Calculations on hexagonal Al₃CoY₃Si₂ (P6̄2m) with DFT-HSE06 (remark: without LO-TO splitting) yield a highest optical phonon frequency at Γ of 337 cm-1.
With DFT-r2SCAN, we obtain for rhombohedral Pb₃Si₁₃ (R3m) a density of states N(E) averaged over approximately EF ± 0.4 eV of 0.127 states/eV per atom.
Calculations on monoclinic Zn₂Cu₂AgAu₂ (C2/m) with DFT-r2SCAN yield a mean atomic volume of 14.7 Å³/atom.
With DFT-PBEsol, we obtain for trigonal Ta₂Na₂Se₃S (P3m1) (ε_biax = +2% in the (0001) plane) a calculated electronic band gap of 0.45 eV.
Calculations on stannite Cu2CdGeSe4 (I-42m) (+2.4% uniaxial strain along [110]) with DFT-r2SCAN yield an average transverse strain of -0.796 %.
With PET-OMat-S+D3(BJ) (machine-learned potential), we obtain for rhombohedral Sr₂NaKCl₆ (R3) (uniaxially strained by +2.25% along [112̄0]) a mean atomic volume of 30.8 Å³/atom.
Calculations on hexagonal ZnTe (P6₃mc) (uniaxially strained by -1% along [112̄0]) with DFT-r2SCAN yield a directional harmonic mean hole mass ⟨1/mh*⟩⁻¹ of 0.298 m₀, a strain energy of 0.637 meV per atom and a uniaxial stress (+ tensile, − compressive) of -0.692 GPa. In experiments on unstrained ZnTe (phase not stated), the hole mass is 0.6 m_e (weighted average).
Calculations on tetragonal W₄VSi₃ (I4/mcm) with PET-OMAD-S (machine-learned potential) yield a frequency of the lowest Γ-point optical mode (negative values denote imaginary frequencies) of 100.9 cm-1.
Calculations on NpBr3 (P63/m) with CHGNet 0.3.0 (machine-learned potential) (remark: doubtful: it relaxed to a cell whose proportions differ from the given one's by over 8%) yield a mean atomic volume of 32.5 Å³/atom. As measured, it has a volume of 29.73 Å³/atom (diffraction).
Calculations on hexagonal Ag₃Sr (P6₃/mmc) with DFT-PBEsol yield a Debye temperature derived from elastic moduli of 182.7 K.
With DFT-r2SCAN, we obtain for cubic Ni₃MnS₄ (P4̄3m) (keeping the ZnNi₃S₄ lattice) a density of states N(E) averaged over approximately EF ± 0.2 eV of 0.511 states/eV per atom.
With DFT-r2SCAN, we obtain for tetragonal ZnCu₂Mn (P4/mmm) (under biaxial strain of -1.5% in the (001) plane, other dimensions fixed) a calculated electronic band gap of 0.00 eV.
Calculations on cubic NiTa₃ (Pm3̄n) with PET-OMat-S (machine-learned potential) yield a bulk modulus K of 192 GPa.
With rVV10, we obtain for rhombohedral C₆H₁₈Cr₂N₁₂ (R3̄) (remark: doubtful) a directional harmonic mean hole mass ⟨1/mh*⟩⁻¹ of 7.220 m₀.
Calculations on tetragonal AgLaSe (P4/nmm) with DFT-r2SCAN yield a density of states N(E) averaged over approximately EF ± 0.2 eV of 0.163 states/eV per atom.
Calculations on monoclinic PtTi₄S₁₀ (C2/m) (ε_biax = +3% in the (001) plane) with r²SCAN+rVV10 yield a strain energy of 15.84 meV per atom and a mean in-plane stress (negative in compression) of 4.434 GPa.